{"formula": "ordered Ba0.5Sr0.5Ga2", "sg": "F-43m, no. 216", "xc": "WC", "electronic DOS in a window of about ±0.2 eV centered on the Fermi energy [states/eV per atom]": 0.574}
{"formula": "KBiO2", "sg": "C2/c, no. 15", "xc": "DFT (PBEsol)", "lowest ω_opt(Γ) (< 0 if imaginary) [1/cm]": 64.17, "mean κ_lat (T = 300 K) [W/(m·K)]": 2.156, "mean phonon thermal conductivity κph at 300 K, excluding phonon-isotope scattering [W/(m·K)]": 2.159}
{"formula": "SnPbSi", "sg": "P-3m1, no. 164", "case": "at the lattice parameters of SnGeSi", "xc": "MACE-MPA-0 (machine-learned potential)", "remark": "without LO-TO splitting", "maximum zone-center phonon frequency (no LO-TO splitting) [1/cm]": 422}
{"formula": "LiAgGa2Te4", "sg": "I-4", "xc": "DFT-LDA", "V/N [Å³ per atom]": 28.5}
{"formula": "AuCu6Zn", "sg": "P4/mmm, no. 123", "case": "at the lattice parameters of NiCu6Zn", "xc": "DFT (PBEsol)", "ρab (phonon-limited, 300 K) [μΩ-cm]": 2.990, "c-axis electron-phonon resistivity at 300 K [μΩ-cm]": 2.555, "electron-phonon coupling strength λ": 0.149, "mean free path le of conduction electrons at 300 K [nm]": 29.73}
{"formula": "LuSc2Ga2N5", "sg": "R-3m, no. 166", "xc": "PET-OMAD-S (machine-learned potential)", "VRH shear modulus G [GPa]": 102.0, "E_Hill [GPa]": 261.0, "stiffness matrix element C11 [GPa]": 394.2, "stiffness matrix element C12 [GPa]": 128.5, "stiffness matrix element C13 [GPa]": 86.03, "stiffness matrix element C33 [GPa]": 386.3}
{"formula": "AlSiCN", "sg": "P3m1, no. 156", "case": "-1.6% uniaxial strain parallel to [11-20]", "xc": "TASK", "calculated Eg [eV]": 4.26}
{"formula": "SrCa2F6", "sg": "P-31m, no. 162", "case": "biaxially strained by +1.6% in the (0001) plane, cell otherwise fixed", "xc": "LDA (VWN)", "calculated direct band gap [eV]": 6.214}
{"formula": "TiTe", "sg": "I41md", "case": "on the lattice of HfTe", "xc": "r2SCAN meta-GGA", "mean nearest-neighbor separation [Å]": 2.886, "average Ti-site bond length (6 nearest neighbors) [Å]": 2.892}
{"formula": "Sr3SeTe2", "sg": "P-3m1", "xc": "HSE06 hybrid DFT", "calculated direct band gap [eV]": 3.250}
{"formula": "TiIrRhSn", "sg": "I-4m2, no. 119", "xc": "r2SCAN meta-GGA", "V/N [Å³ per atom]": 15.6}
{"formula": "K2SnHfTe3Se", "sg": "Pm, no. 6", "xc": "SevenNet-l3i5 (machine-learned potential)", "VRH shear modulus G [GPa]": 11.93, "E_Hill [GPa]": 30.34, "ω_max(Γ) of the simulation cell [1/cm]": 142.1, "excess enthalpy over a mechanical mixture of P2/m K2SnHfSe4 and P2/m K2SnHfTe4 [meV per atom]": 0.959, "Poisson's ratio νH in the Hill approximation": 0.272, "isotropic aggregate VP [km/s]": 2.716}
{"formula": "ordered NbW0.5Mo0.5", "sg": "F-43m, no. 216", "xc": "DFT (PBEsol)", "electronic DOS in a window of about ±0.2 eV centered on the Fermi energy [states/eV per atom]": 0.614, "Fermi velocity averaged over the Fermi surface [10⁵ m/s]": 7.824}
{"formula": "RbK2NbO4", "sg": "I-42m, no. 121", "xc": "SevenNet-0 (machine-learned potential)", "formation energy [eV atom⁻¹]": -2.18}
{"formula": "HgTl2PbCl4", "sg": "C2/m, no. 12", "case": "(100)-plane biaxial strain: -1%", "xc": "SevenNet-l3i5 (machine-learned potential)", "remark": "doubtful: it relaxed to a cell whose proportions differ from the given one's by over 8%", "V/N [Å³ per atom]": 34.4}
{"formula": "ordered Sr1.5Ca0.5Ga", "sg": "P4/mmm, no. 123", "xc": "r2SCAN meta-GGA", "ρ(300 K) [μΩ-cm]": 46.7}
{"formula": "VCo", "sg": "P2/m, no. 10", "xc": "r2SCAN meta-GGA", "V/N [Å³ per atom]": 11.4}
{"formula": "BaAg2SiSeS3", "sg": "Cm, no. 8", "xc": "r2SCAN meta-GGA", "average electron effective mass [m₀]": 0.23}
{"formula": "2H-WS2", "sg": "P63/mmc", "case": "+1.5% uniaxial strain along [11-20]", "lab value": "unstrained WS2 (P63/mmc): volume = 17.68 Å³/atom (diffraction)", "xc": "GFN1-xTB (tight binding)", "V/N [Å³ per atom]": 17.2}
{"formula": "Cs2NaAlH6", "sg": "Fm-3m, no. 225", "xc": "PBEsol+D3(BJ)", "remark": "doubtful: it includes the strain energy of another functional's geometry", "formation energy [eV atom⁻¹]": -0.35}
{"formula": "AgScGeS4", "sg": "I-4", "case": "on the lattice of AgAlGeS4", "xc": "DFT-LDA", "remark": "without LO-TO splitting", "maximum zone-center phonon frequency (no LO-TO splitting) [1/cm]": 405}
{"formula": "MnAl2S2Se2", "sg": "P1, no. 1", "xc": "HSE06 hybrid DFT", "calculated Eg [eV]": 3.36}
{"formula": "Zr2SnS3Se3", "sg": "P3m1", "xc": "HLE17", "calculated Eg [eV]": 0.58}
{"formula": "ordered Hg0.75Zn0.25S0.5Te0.5", "sg": "Pmm2, no. 25", "case": "(001)-plane biaxial strain: -2.4%", "xc": "PET-OMat-S+D3(BJ) (machine-learned potential)", "remark": "without LO-TO splitting", "maximum zone-center phonon frequency (no LO-TO splitting) [1/cm]": 262}